Computed values

Within RPBE+D3, an atomically thin sheet of BiSbSe2Te is found to have an ionization potential of 5.44 eV.
Within HSE06@PBE, an atomically thin sheet of orthorhombic In2PBr (space group Pmn21) (1 ML) is found to have an ionization potential of 5.77 eV.
The (110) surface of fluorite-type SrCl2 (space group Fm-3m) (12.2 Å film) was studied in GGA-PBE, where its ionization potential equals 5.96 eV.
A sheet of GeS (space group R3m) (3 layers) was studied in PBE0@PBE (remark: doubtful), where its ionization potential equals 7.01 eV. Experiment gives GeS (orthorhombic layered, Pnma) an ionisation energy of 5.74 eV (XPS).
The (10-10) facet of hexagonal Ge3Si (space group P63mc) (d_slab = 10.3 Å, hydrogen termination) was studied in LDA, where its ionization potential equals 4.47 eV.
Within GGA-PBE, the (11-20) facet of rhombohedral Zn2SSe (space group R3m) (film thickness 5.9 Å) is found to have an ionization potential of 5.86 eV.
Within GGA-PBE, the (110) facet of 3C-SiC (d_slab = 7.7 Å, hydrogen termination) is found to have an ionization potential of 5.13 eV.
The (001) facet of cubic NaSi2 (space group P4132) (film thickness 6.4 Å) was studied in HSE06, where its ionization potential equals 4.37 eV.
Within r²SCAN, the (11-20) surface of w-BN (space group P63mc) (7.7 Å film) is found to have an ionization potential of 6.88 eV.
The (11-20) facet of trigonal InGaNAs (space group P3m1) (film thickness 5.6 Å) was studied in GGA-PBE, where its ionization potential equals 4.79 eV.
Within LDA, a sheet of SbGaSe2Te (space group C2/m) (2 layers) is found to have an ionization potential of 5.25 eV.
The (11-20) facet of trigonal GeSiCSn (space group P3m1) (film thickness 3.7 Å) was studied in GGA-PBE, where its ionization potential equals 4.75 eV.
Within PBE+D3(BJ), an atomically thin sheet of monoclinic Hf2Se3S3 (space group Pm) (1 ML) (remark: doubtful) is found to have an ionization potential of 5.61 eV.
An atomically thin sheet of monoclinic WMoS3Se (space group Cm) (1 ML) was studied in GGA-PBE (remark: doubtful), where its ionization potential equals 5.87 eV.
The (11-20) facet of trigonal MgCd2SeTe2 (space group P3m1) (film thickness 6.8 Å) was studied in WC, where its ionization potential equals 5.52 eV.
An atomically thin sheet of Sc2Te3 was studied in r²SCAN+rVV10, where its ionization potential equals 5.69 eV.
The (0001) facet of alpha-quartz-type CO2 (film thickness 4.6 Å) was studied in GGA-PBEsol, where its ionization potential equals 9.25 eV.
Within PBE+D3(BJ), an atomically thin sheet of 2H-SnS2 (space group P-3m1) (4-layer-thick film) is found to have an ionization potential of 6.63 eV. Experimentally, SnS2 (P-3m1) has an ionisation energy of 6.44 eV (single crystal, 300 K, slight surface contamination, possible band bending, XPS).
The (110) facet of NaCl (film thickness 4.0 Å) was studied in r²SCAN, where its ionization potential equals 6.89 eV. When NaCl (Fm-3m) is measured, the ionisation energy is 9 eV.
Within r²SCAN, the (11-20) surface of NaMoO2 (space group R-3m) (5.7 Å film) is found to have an ionization potential of 1.94 eV.
An atomically thin sheet of BiSb3S2Te4 was studied in LDA, where its ionization potential equals 5.28 eV.
The (100) facet of tetragonal HfTiO4 (space group I-4m2) (film thickness 5.8 Å) was studied in GGA-PBE, where its ionization potential equals 6.56 eV.
Within PBE+D3, the (100) facet of orthorhombic Hg5STe4 (space group Imm2) (film thickness 4.5 Å) is found to have an ionization potential of 5.15 eV.
Within r²SCAN+D3(BJ), a sheet of HfPtS4 (space group P2/m) (1 layer) (remark: doubtful: the cell's symmetry or starting geometry may have kept it from a lower structure) is found to have an ionization potential of 6.36 eV.